1. Ag2 Ba1 Ca1 F2 Te2 (space group P4mm), 3 GPa: r²SCAN unit cell dimension a 4.283 Å, unit-cell edge length c 9.530 Å, ρ$_{calc}$ 6.520 g/cm3, average distance from each atom to its closest neighbor 2.659 Å, minimum first-shell coordination distance d$_{min}$ of F 2.406 Å, longest F bond length in the first coordination shell 2.631 Å
2. In1 N2 Sc1 (space group R$\bar{3}$m), under biaxial strain of +0.75% in the (0001) plane: GGA-PBEsol unit cell dimension a 3.259 Å, unit-cell edge length c 31.27 Å, ρ$_{calc}$ 6.503 g/cm3, average distance from each atom to its closest neighbor 2.275 Å, minimum first-shell coordination distance d$_{min}$ of Sc 2.242 Å, longest Sc bond length in the first coordination shell 2.275 Å
3. N1 Sc1 Zr1 (space group P$\bar{6}$m2), under biaxial strain of -1.5% in the (11$\bar{2}$0) plane: r²SCAN unit cell dimension a 3.159 Å, unit-cell edge length c 10.68 Å, ρ$_{calc}$ 5.346 g/cm3, average distance from each atom to its closest neighbor 2.344 Å, minimum first-shell coordination distance d$_{min}$ of N 2.153 Å, longest N bond length in the first coordination shell 2.321 Å
4. stannite Cu$_2$CdGeSe$_4$ (space group I$\bar{4}$2m), under biaxial strain of -1.2% in the (001) plane: r²SCAN unit cell dimension a 5.704 Å, unit-cell edge length c 11.26 Å, ρ$_{calc}$ 5.693 g/cm3, average distance from each atom to its closest neighbor 2.434 Å, minimum first-shell coordination distance d$_{min}$ of Se 2.403 Å, longest Se bond length in the first coordination shell 2.648 Å [expt.: unstrained Cu2CdGeSe4 (I-42m): a = 5.747, c = 11.051 Å (powder X-ray diffraction); unstrained Cu2CdGeSe4 (α, stannite type, I-42m): density = 5.45 g/cm³]
5. Ge5 Se5 Sn1 Te1 (space group P3m1), 1 GPa: HSE unit cell dimension a 4.000 Å, unit-cell edge length c 20.81 Å, ρ$_{calc}$ 5.784 g/cm3, average distance from each atom to its closest neighbor 2.701 Å, minimum first-shell coordination distance d$_{min}$ of Se 2.655 Å, longest Se bond length in the first coordination shell 3.060 Å
6. orthorhombic HgO: HSE06+D3 (remark: doubtful: two programs disagree under rVV10) unit cell dimension a 6.648 Å, average distance from each atom to its closest neighbor 2.029 Å, minimum first-shell coordination distance d$_{min}$ of Hg 2.029 Å, longest Hg bond length in the first coordination shell 2.032 Å [expt.: a = 6.612, b = 5.52, c = 3.521 Å (on the paper's own axes)]
7. In2 Pb1 Rb2 Sn1 (space group P4mm): r²SCAN unit cell dimension a 4.958 Å, unit-cell edge length c 8.956 Å, ρ$_{calc}$ 5.478 g/cm3, average distance from each atom to its closest neighbor 3.281 Å, minimum first-shell coordination distance d$_{min}$ of Rb 3.705 Å, longest Rb bond length in the first coordination shell 4.104 Å
8. Fe1 In1 Rh2 (space group P4/mmm), 12 GPa: r²SCAN unit cell dimension a 3.039 Å, unit-cell edge length c 6.117 Å, ρ$_{calc}$ 11.06 g/cm3, average distance from each atom to its closest neighbor 2.603 Å, minimum first-shell coordination distance d$_{min}$ of In 2.713 Å, longest In bond length in the first coordination shell 3.059 Å
9. F6 K2 Mg1 Zn1 (space group Fm$\bar{3}$m): HSE unit cell dimension a 8.084 Å, ρ$_{calc}$ 3.544 g/cm3, average distance from each atom to its closest neighbor 2.174 Å, mean separation ⟨d⟩ between fluorine and its 2 closest neighbors 2.021 Å
10. Na1 S2 Sb1 (space group Pm): GGA-PBEsol unit cell dimension a 4.031 Å, lattice parameter b 3.921 Å, unit-cell edge length c 5.811 Å, ρ$_{calc}$ 3.777 g/cm3, average distance from each atom to its closest neighbor 2.551 Å, β angle of the conventional unit cell 91.23 ° [expt.: Na1 S2 Sb1 (β, NaCl type, high-temperature modification, Fm-3m): density = 3.54 g/cm³ (directly measured, not X-ray density)]
11. Po1 Se4 Te1 (space group P2/m): r2SCAN+D3(BJ) unit cell dimension a 6.915 Å, lattice parameter b 3.999 Å, unit-cell edge length c 12.59 Å, ρ$_{calc}$ 6.326 g/cm3, average distance from each atom to its closest neighbor 2.830 Å, β angle of the conventional unit cell 100.4 °
12. Cu1 Ir1 Ni1 (space group I4mm), 2.5 GPa: r²SCAN unit cell dimension a 2.618 Å, unit-cell edge length c 10.57 Å, ρ$_{calc}$ 14.42 g/cm3, average distance from each atom to its closest neighbor 2.511 Å, minimum first-shell coordination distance d$_{min}$ of Cu 2.504 Å, longest Cu bond length in the first coordination shell 2.639 Å
13. Al1 As2 B1 (space group P$\bar{4}$m2): HSE unit cell dimension a 3.652 Å, unit-cell edge length c 10.77 Å, ρ$_{calc}$ 4.340 g/cm3, average distance from each atom to its closest neighbor 2.241 Å
14. Fe3 N2 (space group I4/mmm): r²SCAN (remark: not the ground state) unit cell dimension a 2.910 Å
15. Al1 As2 In3 P2 (space group Pmm2): r²SCAN unit cell dimension a 4.160 Å, lattice parameter b 4.173 Å, unit-cell edge length c 11.80 Å, ρ$_{calc}$ 4.729 g/cm3, average distance from each atom to its closest neighbor 2.528 Å
16. K3 Sb1 Te3 (space group R3m): r²SCAN unit cell dimension a 11.66 Å, unit-cell edge length c 7.151 Å, ρ$_{calc}$ 3.679 g/cm3, average distance from each atom to its closest neighbor 3.112 Å
17. hexagonal BaBr$_2$ (space group P$\bar{6}$2m), +3% axial strain in the [1$\bar{1}$00] direction: r²SCAN unit cell dimension a 8.713 Å, unit-cell edge length c 4.842 Å, ρ$_{calc}$ 4.749 g/cm3, average distance from each atom to its closest neighbor 3.311 Å, minimum first-shell coordination distance d$_{min}$ of Br 3.227 Å, longest Br bond length in the first coordination shell 3.947 Å [expt.: unstrained BaBr2 (orthorhombic, Pnma): density = 4.79 g/cm³ (298 K)]
18. Co2PtNiAlSi (space group I212121), -0.5% biaxial strain in the (100) plane: r²SCAN unit cell dimension a 5.435 Å, lattice parameter b 5.449 Å, unit-cell edge length c 10.76 Å, ρ$_{calc}$ 8.897 g/cm3, average distance from each atom to its closest neighbor 2.309 Å, minimum first-shell coordination distance d$_{min}$ of Al 2.337 Å
19. Ag3 Au1 Se1 Te1 (space group R3): HSE unit cell dimension a 7.613 Å, unit-cell edge length c 8.740 Å, ρ$_{calc}$ 8.258 g/cm3, average distance from each atom to its closest neighbor 2.637 Å, minimum first-shell coordination distance d$_{min}$ of Ag 2.754 Å, longest Ag bond length in the first coordination shell 3.078 Å
20. Hf1 N2 Zr1 (space group I4$_1$/amd): r²SCAN unit cell dimension a 4.555 Å, unit-cell edge length c 9.120 Å, ρ$_{calc}$ 10.45 g/cm3, average distance from each atom to its closest neighbor 2.252 Å
21. IrSn2 (space group Fm-3m): r²SCAN unit cell dimension a 6.368 Å, ρ$_{calc}$ 11.05 g/cm3, average distance from each atom to its closest neighbor 2.758 Å, mean separation ⟨d⟩ between iridium and its 8 closest neighbors 2.758 Å [expt.: a = 6.34 Å (cF12)]
22. Hg1 S5 Zn4 (space group I$\bar{4}$m2): r²SCAN unit cell dimension a 3.865 Å, unit-cell edge length c 27.75 Å, ρ$_{calc}$ 4.987 g/cm3, average distance from each atom to its closest neighbor 2.359 Å
23. C6 Si5 Sn1 (space group P3m1): r²SCAN unit cell dimension a 3.159 Å, unit-cell edge length c 15.59 Å, ρ$_{calc}$ 4.082 g/cm3, average distance from each atom to its closest neighbor 1.896 Å, minimum first-shell coordination distance d$_{min}$ of Sn 2.048 Å, longest Sn bond length in the first coordination shell 2.200 Å
24. Al2 As3 In2 Sb1 (space group R3m), +1% axial strain in the [1$\bar{1}$00] direction: r²SCAN unit cell dimension a 4.267 Å, unit-cell edge length c 41.75 Å, ρ$_{calc}$ 4.800 g/cm3, average distance from each atom to its closest neighbor 2.547 Å, minimum first-shell coordination distance d$_{min}$ of As 2.449 Å, longest As bond length in the first coordination shell 2.639 Å
25. C3 Mo2 Ti2 (space group C2/m), under biaxial strain of +2.25% in the (001) plane: r²SCAN unit cell dimension a 10.29 Å, lattice parameter b 3.115 Å, unit-cell edge length c 5.225 Å, ρ$_{calc}$ 6.562 g/cm3, average distance from each atom to its closest neighbor 2.093 Å, minimum first-shell coordination distance d$_{min}$ of Mo 2.098 Å
26. CaPdF5 (space group C2/c): r²SCAN unit cell dimension a 9.208 Å, lattice parameter b 6.383 Å, unit-cell edge length c 8.159 Å, ρ$_{calc}$ 3.735 g/cm3, average distance from each atom to its closest neighbor 2.009 Å, β angle of the conventional unit cell 116.4 °
27. Al1 Ga3 P4 (space group P$\bar{4}$m2): r²SCAN unit cell dimension a 3.861 Å, unit-cell edge length c 10.90 Å, ρ$_{calc}$ 3.681 g/cm3, average distance from each atom to its closest neighbor 2.362 Å, minimum first-shell coordination distance d$_{min}$ of P 2.361 Å, longest P bond length in the first coordination shell 2.365 Å
28. wurtzite AlAs: r²SCAN unit cell dimension a 4.005 Å, unit-cell edge length c 6.587 Å, ρ$_{calc}$ 3.700 g/cm3, average distance from each atom to its closest neighbor 2.456 Å, minimum first-shell coordination distance d$_{min}$ of As 2.456 Å, longest As bond length in the first coordination shell 2.466 Å [expt.: AlAs (zincblende, F-43m): density = 3.74 g/cm³ (300 K)]
29. CuPt-ordered GaAlAs2 (space group R3m), +0.75% biaxial strain in the (0001) plane: r²SCAN unit cell dimension a 4.042 Å, unit-cell edge length c 19.58 Å, ρ$_{calc}$ 4.434 g/cm3, average distance from each atom to its closest neighbor 2.459 Å, minimum first-shell coordination distance d$_{min}$ of As 2.459 Å, longest As bond length in the first coordination shell 2.472 Å
30. Bi2 O2 Se1 (space group I4/mmm), 2.5 GPa: r²SCAN unit cell dimension a 3.868 Å, unit-cell edge length c 12.13 Å, ρ$_{calc}$ 9.678 g/cm3, average distance from each atom to its closest neighbor 2.499 Å, minimum first-shell coordination distance d$_{min}$ of Se 3.258 Å, longest Se bond length in the first coordination shell 3.868 Å [expt.: Bi2 O2 Se1 (I4/mmm) at ambient pressure: a = 3.886, c = 12.207 Å (high-resolution X-ray diffraction)]
31. HfZn5 (space group Cmmm): r²SCAN unit cell dimension a 3.990 Å, lattice parameter b 11.29 Å, unit-cell edge length c 4.092 Å, ρ$_{calc}$ 9.108 g/cm3, average distance from each atom to its closest neighbor 2.662 Å
32. Al4 Ta1 Ti3 (space group C2): r²SCAN unit cell dimension a 9.422 Å, lattice parameter b 5.051 Å, unit-cell edge length c 5.687 Å, ρ$_{calc}$ 5.519 g/cm3, average distance from each atom to its closest neighbor 2.703 Å, β angle of the conventional unit cell 105.9 °